Comparing methods with experiment: volume

C10H8AgN3O2 (P2/c)
- calculated, r2SCAN+rVV10: 9.8 Å³/atom
- measured: 10.35 Å³/atom (220 K, diffraction)

C6H9BBr3P (P21/c)
- calculated, r2SCAN+rVV10: 13.63 Å³/atom
- measured: 14.34 Å³/atom (143 K, diffraction)

apatite Ca5(PO4)3F
- calculated, DFT-LDA: 11.79 Å³/atom
- calculated, HSE: 12.56 Å³/atom
- calculated, r²SCAN: 12.42 Å³/atom
- calculated, PBE0: 12.54 Å³/atom
- calculated, r2SCAN0: 12.28 Å³/atom
- measured: 12.55 Å³/atom (diffraction)
- measured: 12.52 Å³/atom (diffraction)
- measured: 12.47 Å³/atom (diffraction)

double perovskite Ca2CoWO6
- calculated, r2SCAN+U: 11.65 Å³/atom
- calculated, GGA-PBE: 11.82 Å³/atom
- measured: 11.67 Å³/atom (diffraction)

C2H6O2Se (C2/c)
- calculated, r2SCAN+rVV10: 9.53 Å³/atom
- calculated, r2SCAN+D4: 9.72 Å³/atom
- measured: 10.22 Å³/atom (243 K, diffraction)

C17H22B10 (P-1)
- calculated, HSE06+D3: 9.2 Å³/atom
- calculated, PET-OMat-S+D3(BJ) (machine-learned potential): 9.092 Å³/atom
- calculated, optPBE-vdW: 9.333 Å³/atom
- calculated, r2SCAN+D3(BJ): 9.037 Å³/atom
- calculated, r2SCAN+D3(BJ)-ATM: 9.169 Å³/atom
- measured: 9.63 Å³/atom (293 K, diffraction)

C14H18Cl2N2Pd (P-1)
- calculated, r2SCAN+rVV10: 9.66 Å³/atom
- measured: 10.51 Å³/atom (293 K, diffraction)
- measured: 10.57 Å³/atom (296 K, diffraction)

Ca3CuRhO6 (C2/c)
- calculated, r²SCAN: 12.09 Å³/atom
- measured: 12.17 Å³/atom (diffraction)

C2H7N3S (P21/c)
- calculated, r2SCAN+rVV10: 8.93 Å³/atom
- measured: 9.58 Å³/atom (100 K, diffraction)
- measured: 9.46 Å³/atom (200 K, diffraction)
- measured: 9.57 Å³/atom (298 K, diffraction)

CsPr(CO3)2 (P-1)
- calculated, r²SCAN: 15.09 Å³/atom
- calculated, r2SCAN+rVV10: 14.71 Å³/atom
- measured: 14.95 Å³/atom (diffraction)

RbAl(NH2)4 (P4/n)
- calculated, GGA-PBEsol: 9.449 Å³/atom
- calculated, r2SCAN+rVV10: 9.25 Å³/atom
- calculated, SevenNet-l3i5+D3(BJ) (machine-learned potential): 9.74 Å³/atom
- measured: 10.55 Å³/atom (diffraction)

CePd2In (P63/mmc)
- calculated, PET-OMat-S (machine-learned potential): 21.41 Å³/atom
- calculated, GGA-PBEsol: 20.33 Å³/atom
- calculated, GGA-PBE: 21.48 Å³/atom
- calculated, r²SCAN: 21.5 Å³/atom
- measured: 21.32 Å³/atom (diffraction)

HoCrO4 (I41/a)
- calculated, r2SCAN+U: 11.52 Å³/atom
- calculated, r²SCAN: 11.52 Å³/atom
- measured: 11.74 Å³/atom (diffraction)

C4N4Te (P212121)
- calculated, r²SCAN: 17.9 Å³/atom
- calculated, r2SCAN+rVV10: 15.76 Å³/atom
- measured: 16.72 Å³/atom (173 K, diffraction)

PbSc2S4 (Pnma)
- calculated, GGA-PBE: 21.86 Å³/atom
- calculated, GGA-PBEsol: 20.96 Å³/atom
- calculated, r²SCAN: 21.69 Å³/atom
- calculated, MACE-MPA-0 (machine-learned potential): 21.92 Å³/atom
- calculated, HSE: 21.59 Å³/atom
- measured: 21.40 Å³/atom (diffraction)

C9H15NO7S (P1)
- calculated, r2SCAN+rVV10: 8.41 Å³/atom
- measured: 8.82 Å³/atom (150 K, diffraction)